Simulation summary

MACE-MPA-0 (machine-learned potential) gives iridium hafnium tantalum oxide (IrHf₂TaO₈) [Cmm2] a G_Hill of 79.87 GPa, an E_Hill of 213.5 GPa, a Voigt-Reuss-Hill Poisson ratio ν_VRH of 0.337, a polycrystalline longitudinal sound velocity of 5.778 km s⁻¹, a speed of sound (shear waves, polycrystal) of 2.868 km s⁻¹ and a ΘD (elastic) of 415.9 K.
PET-OMat-S (machine-learned potential) predicts that niobium titanium nitride (NbTiN₂) [P6̄m2] has a G_Hill of 186.6 GPa, an E_Hill of 458.2 GPa, a stiffness matrix element C11 of 529.1 GPa, a stiffness matrix element C12 of 151.5 GPa, a stiffness matrix element C13 of 121.0 GPa and a stiffness matrix element C33 of 695.3 GPa.
PET-OMAD-S (machine-learned potential) gives Cu₃CS [Pmmm] a G_Hill of 28.91 GPa and an E_Hill of 80.11 GPa.
EAM (force field) predicts that the Ag-Co compound AgCo [P6̄m2] has a G_Hill of 45.85 GPa, an E_Hill of 124.3 GPa, a stiffness matrix element C11 of 225.9 GPa, a stiffness matrix element C12 of 130.1 GPa, a stiffness matrix element C13 of 95.94 GPa and a stiffness matrix element C33 of 202.2 GPa.
PET-MAD-S 1.6 (machine-learned potential) predicts that the Al-Y-Li compound AlY₆Li [P6̄m2] has a G_Hill of 15.20 GPa, an E_Hill of 40.31 GPa, a stiffness matrix element C11 of 66.21 GPa, a stiffness matrix element C12 of 32.78 GPa, a stiffness matrix element C13 of 19.77 GPa and a stiffness matrix element C33 of 71.05 GPa.
SevenNet-0 (machine-learned potential) predicts that SnC₃O₈ [C2] has a G_Hill of 54.77 GPa and an E_Hill of 135.8 GPa.
PBE+D3(BJ) gives zinc chloride (ZnCl₂) [R3̄m] a G_Hill of 12.18 GPa, an E_Hill of 31.54 GPa, a stiffness matrix element C11 of 76.97 GPa, a stiffness matrix element C12 of 30.62 GPa and a stiffness matrix element C13 of 8.37 GPa.
Experiment gives BaZrO3 (Pm-3m) at ambient pressure a shear modulus of 103 GPa and a Young's modulus of 240.5 GPa (polycrystal, 96% dense, 298 K). r²SCAN predicts that cubic BaZrO3 [Pm-3m] (at 5 GPa) has a G_Hill of 107.9 GPa, an E_Hill of 271.0 GPa, a stiffness matrix element C11 of 361.0 GPa, a stiffness matrix element C12 of 97.01 GPa and a stiffness matrix element C44 of 94.25 GPa.
GFN1-xTB (tight binding) predicts that LiBi6Se8 [R-3] has a G_Hill of 17.43 GPa, an E_Hill of 47.85 GPa, a stiffness matrix element C11 of 111.3 GPa, a stiffness matrix element C12 of 49.53 GPa, a stiffness matrix element C13 of 29.10 GPa and a stiffness matrix element C33 of 125.3 GPa.
MACE-MPA-0 (machine-learned potential) gives Fe2Pt3PdNi2 [Pmm2] a G_Hill of 89.59 GPa, an E_Hill of 236.0 GPa, a Voigt-Reuss-Hill Poisson ratio ν_VRH of 0.317, a polycrystalline longitudinal sound velocity of 4.916 km s⁻¹, a speed of sound (shear waves, polycrystal) of 2.543 km s⁻¹ and a ΘD (elastic) of 353.4 K.
PET-OMat-S (machine-learned potential) predicts that Ta2WMoP4 [Pm] has a G_Hill of 88.97 GPa, an E_Hill of 228.5 GPa, a Voigt-Reuss-Hill Poisson ratio ν_VRH of 0.284, a polycrystalline longitudinal sound velocity of 5.357 km s⁻¹, a speed of sound (shear waves, polycrystal) of 2.942 km s⁻¹ and a ΘD (elastic) of 392.0 K.
GGA-PBEsol gives ordered Mg₀.₇₅Zn₀.₂₅O [Pm3̄m] a G_Hill of 111.5 GPa, an E_Hill of 273.8 GPa, a ΔE relative to P4/mmm of -2.48 meV per atom, a Voigt-Reuss-Hill Poisson ratio ν_VRH of 0.228 and a polycrystalline longitudinal sound velocity of 8.438 km s⁻¹.
r²SCAN predicts that scandium nitride (ScN) [Fm3̄m] (on the lattice of InN) has a G_Hill of 123.9 GPa, an E_Hill of 285.7 GPa, a stiffness matrix element C11 of 247.5 GPa, a stiffness matrix element C12 of 81.95 GPa and a stiffness matrix element C44 of 162.4 GPa.
PET-OMat-S (machine-learned potential) predicts that RuMoGeSi₃ [P4mm] has a G_Hill of 58.35 GPa, an E_Hill of 157.2 GPa, a stiffness matrix element C11 of 200.2 GPa, a stiffness matrix element C12 of 186.3 GPa, a stiffness matrix element C13 of 105.4 GPa and a stiffness matrix element C33 of 352.7 GPa.
PET-OMat-S (machine-learned potential) gives the Mn-Pt-Ni compound Mn₂PtNi₉ [P4/mmm] a G_Hill of 87.06 GPa, an E_Hill of 225.5 GPa, a stiffness matrix element C11 of 251.7 GPa, a stiffness matrix element C12 of 151.7 GPa, a stiffness matrix element C13 of 147.3 GPa and a stiffness matrix element C33 of 252.4 GPa.
MACE-MPA-0 (machine-learned potential) predicts that ordered IrGe₀.₅Si₀.₅ [P2₁/m] has a G_Hill of 85.65 GPa and an E_Hill of 223.0 GPa.